TASK gives the Te_S defect (site 1 of 4) in AgHgPS₄ (Pc) (1 out of 16) a theoretical width of the largest electronic gap close to E_F of 2.165 eV and a theoretical occupied-unoccupied gap of 2.165 eV. In the lab, undoped AgHgPS4 (Pc) shows a band gap of 2.63 eV (optical band gap). OFR2 predicts that the Ge_Sn defect in PbSnSSe (R3̄m) (1 out of 8) (remark: doubtful: the cells may differ in a second way, such as a distortion that only some of them made, so their differences needn't come from the stated change) has a theoretical width of the largest electronic gap close to E_F of 0.362 eV and a theoretical occupied-unoccupied gap of 0.362 eV. SCAN predicts that the neutral Hᵢ defect in hafnium tin oxide (HfSnO₄) (P4̄2₁m) (calculated in a cell of 24 atoms) has a theoretical width of the largest electronic gap close to E_F of 3.188 eV and a theoretical occupied-unoccupied gap of 0.000 eV. HSE12s predicts that In7AlAs5Sb3 (Pm) has a theoretical width of the largest electronic gap close to E_F of 0.358 eV and a theoretical occupied-unoccupied gap of 0.358 eV. HSE predicts that SnSi7C8 (C2) has a theoretical width of the largest electronic gap close to E_F of 2.342 eV and a theoretical occupied-unoccupied gap of 2.342 eV. HSE gives the As_S defect in Cd₄SSe₃ (Pmm2) (1 out of 4) a theoretical width of the largest electronic gap close to E_F of 1.249 eV and a theoretical occupied-unoccupied gap of 0.000 eV. HSE06+D3(BJ) predicts that the neutral Iᵢ defect in ZrS₂I₂ (P1̄) (calculated in a cell of 30 atoms) has a theoretical width of the largest electronic gap close to E_F of 0.723 eV and a theoretical occupied-unoccupied gap of 0.000 eV. r2SCAN0 gives the neutral Vac_S defect (site 1 of 4) in Sn₄GeS₄Se₆ (P3m1) (calculated in a cell of 45 atoms) (remark: doubtful: the cell, or its vacuum, may be too small for this result) a theoretical width of the largest electronic gap close to E_F of 1.865 eV and a theoretical occupied-unoccupied gap of 1.865 eV. DSH gives the As_O defect (3-fold site) in orthorhombic lanthanum indate (1 out of 24) (remark: doubtful) a theoretical width of the largest electronic gap close to E_F of 2.148 eV. r²SCAN predicts that cesium rubidium telluride (CsRbTe₃) (Cc) has a theoretical width of the largest electronic gap close to E_F of 0.759 eV and a theoretical occupied-unoccupied gap of 0.759 eV. HSE06+D3(BJ) gives the S_Cl defect (site 2 of 3) in TiN₃Cl₃ (P1̄) (1 out of 12) a theoretical width of the largest electronic gap close to E_F of 1.982 eV, a theoretical occupied-unoccupied gap of 1.982 eV, a total magnetization of the cell of 1 μB and a largest on-site spin moment of 0.608 μB. GGA-PBEsol predicts that the H_F defect (site 2 of 3) in BaBOF₃ (P2₁/c) (1 out of 24) has a theoretical width of the largest electronic gap close to E_F of 5.295 eV and a theoretical occupied-unoccupied gap of 5.295 eV. HSE gives TiI₂O₇ (Cmc2₁) a theoretical width of the largest electronic gap close to E_F of 3.519 eV and a theoretical occupied-unoccupied gap of 3.519 eV. HSE predicts that the Rh_Mg defect in antifluorite magnesium germanide (Fm3̄m) (doped with 12.5% rhodium) has a theoretical width of the largest electronic gap close to E_F of 0.433 eV and a theoretical occupied-unoccupied gap of 0.000 eV. When undoped Mg2Ge (antifluorite, Fm-3m) is measured, the band gap is 0.54 eV (298 K, indirect). DD-r2SCANH gives a neutral O interstitial in AlSeO4F (P-1) (28-atom cell) a theoretical width of the largest electronic gap close to E_F of 7.636 eV and a theoretical occupied-unoccupied gap of 7.636 eV. TPSSh predicts that a neutral Hg interstitial in CdHg3ZnS5 (Cm) (30-atom cell) has a theoretical width of the largest electronic gap close to E_F of 0.756 eV and a theoretical occupied-unoccupied gap of 0.756 eV. DD-RSH-CAM predicts that the neutral Zr_Hf defect in hafnium zirconium titanium oxide (Hf₂ZrTiO₈) (C2/m) (calculated in a cell of 36 atoms) has a theoretical width of the largest electronic gap close to E_F of 5.252 eV and a theoretical occupied-unoccupied gap of 5.252 eV. PBE0-1/3 gives the Te_S defect (site 2 of 4) in HfTiS₂Se₂ (P3m1) (1 out of 12) a theoretical width of the largest electronic gap close to E_F of 1.666 eV and a theoretical occupied-unoccupied gap of 1.666 eV. SOGGA predicts that the neutral Vac_O defect (site 6 of 8) in Mg₃Al₂GeO₈ (Cm) (calculated in a cell of 28 atoms) has a theoretical width of the largest electronic gap close to E_F of 1.703 eV and a theoretical occupied-unoccupied gap of 0.604 eV. HSE predicts that the neutral Al_Ga defect (site 1 of 4) in gallium aluminum arsenide (Ga₄Al₃As₇) (Imm2) (calculated in a cell of 28 atoms) has a theoretical width of the largest electronic gap close to E_F of 1.943 eV and a theoretical occupied-unoccupied gap of 1.943 eV. HISS gives copper zinc indium sulfide (CuZn₃InS₅) (P1) a theoretical width of the largest electronic gap close to E_F of 2.846 eV and a theoretical occupied-unoccupied gap of 2.846 eV. HSE gives the Au_In defect in silver indium diselenide (R3̄m) (1 out of 7) a theoretical width of the largest electronic gap close to E_F of 0.768 eV and a theoretical occupied-unoccupied gap of 0.768 eV. When undoped AgInSe2 (chalcopyrite, I-42d) is measured, the band gap is 1.22 eV (300 K, optical absorption). HSE predicts that the S_F defect in Sr₂CN₂F₂ (P3̄m1) (1 out of 8) has a theoretical width of the largest electronic gap close to E_F of 3.642 eV, a theoretical occupied-unoccupied gap of 0.764 eV, a total magnetization of the cell of 1 μB and a largest on-site spin moment of 0.425 μB. HISS gives the neutral P_As defect (next to 3 Ga and 1 In) in InGa₂PAs₂ (Cm) (calculated in a cell of 36 atoms) a theoretical width of the largest electronic gap close to E_F of 1.577 eV and a theoretical occupied-unoccupied gap of 1.577 eV. GGA-PBEsol gives Cs₂ThBrI₅ (I4mm) a theoretical width of the largest electronic gap close to E_F of 2.956 eV and a theoretical occupied-unoccupied gap of 2.956 eV. HSE gives the neutral Vac_N defect (next to 1 Si) in Mg₂SnSiN₄ (P222₁) (calculated in a cell of 32 atoms) a theoretical width of the largest electronic gap close to E_F of 1.777 eV, a theoretical occupied-unoccupied gap of 0.648 eV, a total magnetization of the cell of 1 μB and a largest on-site spin moment of 0.098 μB. HSE gives the Zn_Bi defect (6-fold site) in β-bismuth niobate (1 out of 4) a theoretical width of the largest electronic gap close to E_F of 2.674 eV, a theoretical occupied-unoccupied gap of 0.804 eV, a total magnetization of the cell of 1 μB and a largest on-site spin moment of 0.260 μB. Experiment gives undoped BiNbO4 (P-1) a band gap of 3.36 eV (powder, diffuse reflectance). HSE predicts that GeSi₄O₁₀ (F222) has a theoretical width of the largest electronic gap close to E_F of 7.056 eV and a theoretical occupied-unoccupied gap of 7.056 eV. HSE gives a neutral Rb vacancy in Rb2UO4 (I4/mmm) (35-atom cell) a theoretical width of the largest electronic gap close to E_F of 3.357 eV, a theoretical occupied-unoccupied gap of 0.175 eV, a total magnetization of the cell of 1 μB and a largest on-site spin moment of 0.106 μB. GAM gives the Si_Ge defect in CdSnGeO₄ (Pmc2₁) (1 out of 4) a theoretical width of the largest electronic gap close to E_F of 0.921 eV and a theoretical occupied-unoccupied gap of 0.921 eV. HSE gives the C_N defect (next to 2 Ga and 2 In) in indium gallium nitride (InGa₃N₄) (Pmm2) (1 out of 16) a theoretical width of the largest electronic gap close to E_F of 1.257 eV, a theoretical occupied-unoccupied gap of 1.257 eV, a total magnetization of the cell of 1 μB and a largest on-site spin moment of 0.430 μB. Experiment gives InGa3N4 (alloy, P63mc) a band gap of 2.55 eV (film, 105 nm, 295 K, optical transmission). HSE predicts that the neutral Hᵢ defect in HfSnGe₂O₈ (Imm2) (calculated in a cell of 36 atoms) has a theoretical width of the largest electronic gap close to E_F of 3.198 eV and a theoretical occupied-unoccupied gap of 0.000 eV.